First-principles data

Task: estimate the DFT-LDA result for cyclohexasulfur (sulfur) (biaxial ε∥ = -1.5%, (112̄0) plane).
Answer: theoretical minimum vertical band gap 2.202 eV

Task: estimate the HSE06 hybrid DFT result for karrooite (magnesium dititanate) (Cmcm, orthorhombic) (biaxially strained by +1.6% in the (010) plane, cell otherwise fixed).
Answer: theoretical minimum vertical band gap 4.437 eV
As measured, unstrained MgTi2O5 (pseudobrookite, Cmcm) has a band gap of 3.4 eV.

Q: What does DFT (PBEsol) give for Cd₃Zn₅Se₄Te₄ (R3m, rhombohedral) (remark: doubtful: the gap is so narrow that the bands may be crossed or inverted)?
A: The theoretical minimum vertical band gap is 0.078 eV.

Q: What does PBE0-1/3 give for BeCN₂ (I4̄2d, tetragonal)?
A: The theoretical minimum vertical band gap is 7.425 eV.

Q: What does M05-2X give for antifluorite dimagnesium carbide?
A: The theoretical minimum vertical band gap is 4.668 eV.

Task: estimate the vdW-DF-C09 result for MnGeO₂ (Cmc2₁, orthorhombic).
Answer: theoretical minimum vertical band gap 0.956 eV

Task: estimate the DFT (PBEsol) result for a 2D sheet of tin selenide (SnSe) (ε_biax = +6% in plane).
Answer: theoretical minimum vertical band gap 1.196 eV

Task: estimate the r2SCAN meta-GGA result for Zn₃Hg₂S₄Te (Imm2, orthorhombic) (biaxial ε∥ = +1.6%, (001) plane).
Answer: theoretical minimum vertical band gap 0.443 eV

Task: estimate the DD-PBE0 result for Na₂AlH₅ (P4/mmm, tetragonal) (biaxially strained by +3.6% in the (110) plane, cell otherwise fixed).
Answer: theoretical minimum vertical band gap 4.594 eV and 50th-percentile optical transition energy 9.453 eV

Task: estimate the WC result for PdGeS (Pca2₁, orthorhombic) (remark: doubtful: the gap is so narrow that the bands may be crossed or inverted).
Answer: theoretical minimum vertical band gap 0.600 eV

Task: estimate the HSE06 hybrid DFT result for Na2ScInCl6 (R3) (+2.25% uniaxial strain along [1-100], other dimensions held).
Answer: theoretical minimum vertical band gap 3.745 eV

Task: estimate the DD-PBE0 result for β-TaNO (P21/c) (at 10 GPa).
Answer: theoretical minimum vertical band gap 3.138 eV
Experimentally, TaNO (P21/c) at ambient pressure has a smallest direct gap of 2.67 eV (powder, optical).